Simulation summary

With rSCAN, we obtain for C(110) (Fd$\bar{3}$m) (12.6 Å film, hydrogen-capped) an electron affinity of 0.68 eV.
Calculations on Ga$_2$AsP(010) (Cm) (11.7 Å film) with HSE06@PBE yield a calculated band gap of 1.89 eV. Experiment gives bulk GaP0.5As0.5 (alloy, F-43m) a band gap of 2.05 eV.
With PBEsol, we obtain for the (0001) surface of Hf3Sb (P63/mmc) (10.3 Å film) (remark: doubtful: it includes the strain energy of another functional's geometry) a surface energy of 1.31 J/m2.
With LDA, we obtain for a neutral Mo-on-Zr antisite (site 1 of 2) in Zr$_3$MoC$_4$ (R$\bar{3}$m) (32-atom cell) a density of states within about 0.4 eV of the Fermi level of 0.285 states/eV per atom.
Calculations on Mn$_2$FeGe (Ama2) with PET-OMat-S (machine-learned potential) yield a shear modulus (Hill average) of 70.71 GPa, a Young's modulus (Hill average) of 179.0 GPa, a Poisson's ratio (Hill average) of 0.265, a longitudinal speed of sound in a polycrystal of 5.202 km/s, a transverse speed of sound in a polycrystal of 2.940 km/s and an elastic Debye temperature of 424.1 K.
Calculations on CoNi$_3$H$_4$ (Pm$\bar{3}$m) with LDA (VWN) yield a magnetic moment of 0.10 μB/atom.
With revPBE, we obtain for LiCuHf2Se5 (Cmcm) an electron effective mass of 0.52 m_e.
With PBEsol, we obtain for BaSrZrMnO$_6$ (Pmmm) (remark: not the ground state; doubtful: it includes the strain energy of another functional's geometry) a formation energy of -2.84 eV/atom.
Calculations on BaZnPF (P4/nmm) with vdW-DF2 yield a volume of 22.3 Å³/atom. Measurements on it find a volume of 20.42 Å³/atom (293 K, diffraction).
With PBE+D3, we obtain for a film with its surfaces parallel to the (110) planes of ZnSe (about 12 Å thick) an electron affinity of 3.81 eV.
With PBE, we obtain for In$_2$SbAs (P$\bar{4}$m2) (remark: doubtful: it includes the strain energy of another functional's geometry) an energy of mixing from InSb and InAs in the F-43m structure of 21.35 meV/atom.
With r²SCAN, we obtain for Na substituting for Zr (site 2 of 2) in Zr3Ta2C5 (C2/m) (1 in 9) (remark: doubtful) a substitution energy of 4.50 eV.
With PBE, we obtain for ilmenite-type NaNbO3 (R-3) a lattice constant a of 5.384 Å, a lattice constant c of 15.88 Å, a density of 4.096 g/cm³, a mean distance to the nearest neighbour of 1.997 Å and a mean distance from Nb to its 3 nearest neighbours of 1.899 Å. Experiment gives it a = 5.335, c = 15.611 Å (diffraction). Experiment gives NaNbO3 (orthorhombic, Pbcm) a density of 4.55 g/cm³.
Calculations on a Sr-for-La substitution in rock salt LaP (1 in 16) with PBEsol yield a lattice constant a of 5.986 Å, a mean distance from the doped site to its 6 nearest neighbours of 3.055 Å and a change in volume per atom of 0.398 %.
Calculations on a sheet of AgNO2 (Imm2) (3 layers) with r2SCAN+D4 yield an ionization potential of 6.52 eV.
With PBE, we obtain for ZrSnSe$_4$(110) (Imma) (10.9 Å film) an ionization potential of 5.88 eV.